{"formula": "L10 PtV", "xc": "PBEsol", "volume [Å³/atom]": 13.8, "measured": "volume 14.08 Å³/atom (diffraction)"}
{"formula": "Ga2In2SbN5", "sg": "#160", "xc": "PET-OMat-S (machine-learned potential)", "volume [Å³/atom]": 14.8}
{"formula": "CuNb7", "sg": "#123", "xc": "MACE-MPA-0 (machine-learned potential)", "remark": "without LO-TO splitting", "top optical phonon [cm-1]": 209}
{"formula": "Al2GaN3", "sg": "#139", "case": "under biaxial strain of -2.4% in the (001) plane", "xc": "PBEsol", "remark": "without LO-TO splitting", "top optical phonon [cm-1]": 695}
{"formula": "PdLiKCl6", "sg": "#149", "case": "under biaxial strain of -1.6% in the (11-20) plane", "xc": "HSE06", "computed smallest direct gap [eV]": 2.742}
{"formula": "blue gold (In2Au)", "case": "under biaxial strain of +0.5% in the (110) plane", "xc": "r2SCAN-L", "volume [Å³/atom]": 24.8, "measured": "unstrained In2Au (Fm-3m): volume 22.91 Å³/atom (diffraction)"}
{"formula": "Ga5InSb6", "sg": "#146", "case": "under biaxial strain of -2% in the (0001) plane", "xc": "HSE06", "volume [Å³/atom]": 28.9}
{"formula": "MgCu2SiSe2Te2", "sg": "#5", "xc": "PET-MAD-S 1.6 (machine-learned potential)", "bulk modulus [GPa]": 57}
{"formula": "MgRbSbI6", "sg": "#149", "xc": "PET-OMat-S (machine-learned potential)", "volume [Å³/atom]": 47.9}
{"formula": "alpha′-InAg3", "case": "shear strain of +1.12% between the [001] and [110] directions", "xc": "PBEsol", "remark": "without LO-TO splitting", "top optical phonon [cm-1]": 158}
{"formula": "K2CaCdSb2", "sg": "P-4m2", "xc": "PET-OMat-S (machine-learned potential)", "elastic constant C44 [GPa]": 9.18, "Poisson's ratio (Hill average)": 0.256, "longitudinal speed of sound in a polycrystal [km/s]": 3.124, "transverse speed of sound in a polycrystal [km/s]": 1.788, "elastic Debye temperature [K]": 180.0}
{"formula": "SrCa2Cu", "sg": "P4mm", "xc": "PBEsol", "remark": "without LO-TO splitting", "top optical phonon [cm-1]": 169}
{"formula": "NiRh5", "sg": "#123", "case": "-2% [001] uniaxial strain", "xc": "MACE-MPA-0 (machine-learned potential)", "energy relative to the unstrained cell [meV/atom]": 4.066, "uniaxial stress, positive in tension [GPa]": -4.599}
{"formula": "CaMg2PAs", "sg": "P3m1", "xc": "LDA", "static permittivity": 15.2}
{"formula": "Rb2PoBr6", "sg": "#87", "xc": "SG4", "volume [Å³/atom]": 36.9}
{"formula": "GaIr2Mg", "sg": "#123", "xc": "SCAN+rVV10", "density of states within about 0.2 eV of the Fermi level [states/eV per atom]": 0.270, "mean Fermi velocity [10⁵ m/s]": 9.046}